Crystal & Symmetry & System & experimental value & Functional & Remark & Result \\
\hline
Nb3CuFe2 & P4/mmm & - & - & PBEsol & doubtful: it relaxed to a cell whose proportions differ from the given one's by over 8% & density of states N(E) averaged over approximately EF ± 0.2 eV 1.029 states/eV per atom; spin polarization near the Fermi level 32.68 %; largest local magnetic moment (spin contribution) 0.994 μB \\
MoNi3 & Pmmn & - & volume = 11.90 Å³/atom (diffraction) & HSEsol & - & mean atomic volume 11.1 Å³/atom \\
hexagonal AgAlO2 & P63/mmc & -1.2% equibiaxial strain in (11-20) & - & DD-r2SCANH & - & theoretical minimum direct band gap 4.561 eV; median optical excitation energy 7.347 eV \\
tetragonal Li3MgAl4 & P-4m2 & - & - & r2SCAN & - & density of states N(E) averaged over approximately EF ± 0.2 eV 0.365 states/eV per atom \\
tetragonal Hf4NbGa3 & I4/mmm & - & - & MACE-MPA-0 (machine-learned potential) & - & C44 70.89 GPa; Poisson's ratio (Voigt–Reuss–Hill average) 0.381; speed of sound (longitudinal, polycrystalline) 4.090 km/s; polycrystalline transverse sound velocity 1.792 km/s; elastic-constant Debye temperature TD 227.0 K \\
trigonal TaW2S2Se4 & P3m1 & - & - & HSE06+D3(BJ) & - & mean atomic volume 19.2 Å³/atom \\
cubic SiC2N4 & Pn-3m & +2.4% equibiaxial strain in (111) & - & G0W0+BSE & doubtful: the result may have an error that comes from the set-up or the analysis & excitation energy of the lowest-lying bright excitonic state 5.561 eV; energy at which optical absorption first reaches 10 per micrometre 5.471 eV; R(589 nm) 5.807 %; 589 nm refractive index 1.635 \\
monoclinic CsKI2O6 & Pm & +1.5% equibiaxial strain in (001) & - & PBEsol & - & hole effective mass (harmonic mean over directions) 0.756 m0; energy relative to the unstrained structure 1.106 meV atom⁻¹; avg. in-plane stress (+ = tension) 0.823 GPa \\
hexagonal ScNi5 & P6/mmm & applied [1-100]–[11-20] shear of +6.75% & - & r2SCAN+rVV10 & - & total magnetic moment per atom 0.31 μB per atom \\
tetragonal Mn2GeSe4 & I-42m & uniaxially strained by -2.4% along [001], zero transverse strain & - & HSE06 & - & theoretical minimum direct band gap 2.360 eV; largest local magnetic moment (spin contribution) 4.310 μB \\
orthorhombic Bi2Se3 & Pnma & +0.75% shear strain between [010] and [001] & unstrained Bi2Se3 (R-3m): electron mass = 0.155 m_e & PBEsol & - & electron effective mass m* 0.19 m0 \\
trigonal Nb3Ti2Se7Te3 & P3m1 & - & - & rev-vdW-DF2 & - & density of states N(E) averaged over approximately EF ± 0.4 eV 0.541 states/eV per atom \\
monoclinic TaWMo3 & Cm & -3.6% equibiaxial strain in (001) & - & EAM (force field) & - & mean atomic volume 15.5 Å³/atom \\
cubic ZrPt7 & Fm-3m & +1.5% uniaxial deformation along [111] & - & v2-sregTM & - & density of states N(E) averaged over approximately EF ± 0.2 eV 0.991 states/eV per atom \\
cubic Ti3InN & Pm-3m & - & - & r2SCAN & - & R(589 nm) 49.94 %; 589 nm refractive index 4.279; Im(ñ) at 589 nm 2.515; 193 nm refractive index 1.373; Im(ñ) at 193 nm 2.615 \\
orthorhombic AgAlZr2O6 & Pmm2 & - & - & HSE06@PBE & - & theoretical minimum direct band gap 3.167 eV \\